Calculated properties

orthorhombic MoCrO6 [Amm2], +0.75% (001) biaxial strain / r²SCAN / lattice constant a: 6.897 Å / lattice constant b: 5.831 Å / lattice constant c: 5.665 Å / density: 3.556 g/cm³ / mean distance to the nearest neighbour: 1.688 Å / shortest distance from Cr to its first shell of neighbours: 1.592 Å
SbGaSe2Te [Cm] / PBE+D3(BJ) / lattice constant a: 18.89 Å / lattice constant b: 3.933 Å / lattice constant c: 6.914 Å / density: 6.207 g/cm³ / mean distance to the nearest neighbour: 2.739 Å / β of the conventional cell: 96.38 °
monoclinic GeSi5 [C2/m] / LDA / lattice constant a: 14.29 Å / lattice constant b: 3.833 Å / lattice constant c: 9.168 Å / density: 2.932 g/cm³ / mean distance to the nearest neighbour: 2.342 Å / β of the conventional cell: 106.0 °
monoclinic K2Na3Ag3Se4 [Cm], -1% (001) biaxial strain / PBE / lattice constant a: 17.45 Å / lattice constant b: 4.593 Å / lattice constant c: 9.848 Å / density: 3.804 g/cm³ / mean distance to the nearest neighbour: 2.765 Å / shortest distance from Se to its first shell of neighbours: 2.487 Å
Ge2SiP3, 2D sheet / PBE / lattice constant a: 3.616 Å / lattice constant b: 21.13 Å / mean distance to the nearest neighbour: 2.329 Å / height between the outermost atoms: 4.913 Å / shortest distance from Ge to its first shell of neighbours: 2.358 Å / longest distance from Ge to its first shell of neighbours: 2.477 Å
trigonal PbGe7 [P3m1], P = 2 GPa / PBEsol / lattice constant a: 4.053 Å / lattice constant c: 13.52 Å / density: 6.177 g/cm³ / mean distance to the nearest neighbour: 2.469 Å / shortest distance from Pb to its first shell of neighbours: 2.619 Å / longest distance from Pb to its first shell of neighbours: 2.681 Å
ZrCo6Ge6 [P6/mmm], +3% biaxial strain in the (0001) plane / PBE / lattice constant a: 5.220 Å / lattice constant c: 7.656 Å / density: 8.093 g/cm³ / mean distance to the nearest neighbour: 2.451 Å / shortest distance from Ge to its first shell of neighbours: 2.434 Å / longest distance from Ge to its first shell of neighbours: 2.699 Å [measured: unstrained ZrCo6Ge6 (P6/mmm): a = 5.061, c = 7.808 Å (single crystal, X-ray diffraction), density = 8.45 g/cm³]
hexagonal Zr3Al3C5 [P63/mmc], -3.6% (11-20) biaxial strain / PBEsol / lattice constant a: 3.263 Å / lattice constant c: 26.48 Å / density: 5.486 g/cm³ / mean distance to the nearest neighbour: 2.084 Å / shortest distance from C to its first shell of neighbours: 1.910 Å / longest distance from C to its first shell of neighbours: 2.345 Å [measured: unstrained Zr3Al3C5 (P63/mmc): a = 3.347, c = 27.642 Å (powder, X-ray diffraction), density = 5.02 g/cm³ (ceramic)]
trigonal InGaP2 [P3m1], +1.6% (0001) biaxial strain / PBE / lattice constant a: 4.106 Å / lattice constant c: 6.633 Å / density: 4.226 g/cm³ / mean distance to the nearest neighbour: 2.452 Å / shortest distance from P to its first shell of neighbours: 2.392 Å / longest distance from P to its first shell of neighbours: 2.585 Å
orthorhombic VMo3P4 [Pmm2] / PBE / lattice constant a: 3.214 Å / lattice constant b: 6.371 Å / lattice constant c: 5.572 Å / density: 6.734 g/cm³ / mean distance to the nearest neighbour: 2.429 Å
rhombohedral Zr3Si3N8 [R3] / PBEsol / lattice constant a: 9.181 Å / lattice constant c: 6.699 Å / density: 4.788 g/cm³ / mean distance to the nearest neighbour: 1.811 Å / shortest distance from Si to its first shell of neighbours: 1.718 Å / longest distance from Si to its first shell of neighbours: 1.812 Å
cubic V3Co3B [Fd-3m] / PBE / lattice constant a: 10.80 Å
orthorhombic HfVTi2O8 [Cmm2] / PBEsol / lattice constant a: 6.527 Å / lattice constant b: 6.593 Å / lattice constant c: 6.011 Å / density: 5.818 g/cm³ / mean distance to the nearest neighbour: 1.947 Å / shortest distance from Hf to its first shell of neighbours: 2.059 Å
rhombohedral Zn2HfSnO6 [R3] / PBE / lattice constant a: 5.340 Å / lattice constant c: 14.41 Å / density: 7.335 g/cm³ / mean distance to the nearest neighbour: 2.005 Å / shortest distance from Hf to its first shell of neighbours: 2.061 Å / longest distance from Hf to its first shell of neighbours: 2.152 Å
Y2TaNbO8 [C2], -0.75% biaxial strain in the (100) plane / PBEsol / lattice constant a: 6.951 Å / lattice constant b: 10.82 Å / lattice constant c: 5.009 Å / density: 6.708 g/cm³ / mean distance to the nearest neighbour: 1.958 Å / shortest distance from O to its first shell of neighbours: 1.849 Å
orthorhombic GaAlAsSb [Pmm2] / PBE / lattice constant a: 4.232 Å / lattice constant b: 4.241 Å / lattice constant c: 5.972 Å / density: 4.545 g/cm³ / mean distance to the nearest neighbour: 2.560 Å / shortest distance from Al to its first shell of neighbours: 2.521 Å